DFT results

At the DFT-LDA level, beta-Ti₃Au in Pm3̄n shows a mean atomic volume of 15.6 Å³/atom. In the lab, it shows a volume of 16.54 Å³/atom (diffraction).

According to PET-MAD-S 1.6 (machine-learned potential), Mg₂CdZnS₄ in I4̄2m has a mean atomic volume of 22.4 Å³/atom.

At the PET-OMat-S+D3(BJ) (machine-learned potential) level, 1T-HfS2 in P-3m1 (-2% biaxial strain in the (0001) plane) shows a mean atomic volume of 20.8 Å³/atom.

According to r2SCAN+D3(BJ), ordered AlSe₀.₅S₀.₅ in P3̄m1 has a mean atomic volume of 23.3 Å³/atom.

At the DFT (PBE) level, TaC in F-43m shows a mean atomic volume of 14.1 Å³/atom. In experiments on TaC (Fm-3m), the volume is 11.04 Å³/atom (diffraction).

At the DFT (PBEsol) level, halite (table salt) shows a mean atomic volume of 22.0 Å³/atom. When NaCl (Fm-3m) is measured, the volume is 22.42 Å³/atom (295 K, diffraction).

According to DFT (PBEsol), In₂MgPb in P6₃/mmc has a mean atomic volume of 27.8 Å³/atom.

At the DFT (PBEsol) level, cadmium metastannate in C2/m shows a mean atomic volume of 13.6 Å³/atom.

According to PET-OMAD-S (machine-learned potential), Cs₂Ba₂Cl₅Br in Cmmm has a mean atomic volume of 42.8 Å³/atom.

At the MACE-MPA-0 (machine-learned potential) level, MgBi₂ in Cmcm shows a mean atomic volume of 29.1 Å³/atom.

At the DFT (PBE) level, Co₂Pd₄Ge₂Si in Pm shows a mean atomic volume of 14.3 Å³/atom.

At the RPBE level, NbTi3Si8 in Pmm2 shows a mean atomic volume of 14.8 Å³/atom.

According to DFT (PBEsol), cubic Ag2O in Pn-3m (-2.4% biaxial strain in the (001) plane) has a mean atomic volume of 17.4 Å³/atom. As measured, unstrained Ag2O (Pn-3m) has a volume of 17.98 Å³/atom (diffraction).

According to DFT (PBEsol), cubic potassium aluminate has a mean atomic volume of 16.1 Å³/atom. Experimentally, KAlO2 (Pbca) has a volume of 14.35 Å³/atom (300 K, diffraction).

At the DFT (PBE) level, AuAg₉InSn in P4mm (uniaxially strained by +2% along [001]) shows a mean atomic volume of 19.0 Å³/atom.

At the DFT-LDA level, MoAg in Cmmm shows a mean atomic volume of 15.3 Å³/atom.

At the DFT (r2SCAN) level, CGeSi₁₀ in Cm shows a mean atomic volume of 18.5 Å³/atom.

According to rigid-ion Morse (force field), Ba₃ZrTi₂O₉ in P4mm (uniaxially strained by +1% along [001]) (remark: doubtful) has a mean atomic volume of 13.6 Å³/atom.

At the DFT (r2SCAN) level, face-centered cubic nickel shows a mean atomic volume of 10.5 Å³/atom. Measurements on Ni (Fm-3m) find a volume of 10.94 Å³/atom (diffraction).

According to DFT-LDA, Hg₃S₂Te in C2 (P1 ordering, 13% unlike pairs) has a mean atomic volume of 23.4 Å³/atom.

At the SevenNet-l3i5+D3(BJ) (machine-learned potential) level, PbCd₄S₄Se in I4̄m2 ((100) biaxial strain, ε = +1.5%) shows a mean atomic volume of 28.2 Å³/atom.

At the DFT (PBEsol) level, Ti₃Nb₂Cu₅ in P3m1 (pressurized to 10 GPa) shows a mean atomic volume of 13.5 Å³/atom.

At the DFT (PBE) level, MnCuCo₂Pt₂Ni₂ in P4/mmm shows a mean atomic volume of 12.7 Å³/atom.

At the DFT (r2SCAN) level, ordered Ge₀.₉Si₀.₁ in R3m ((0001) biaxial strain, ε = -1%) shows a mean atomic volume of 22.2 Å³/atom.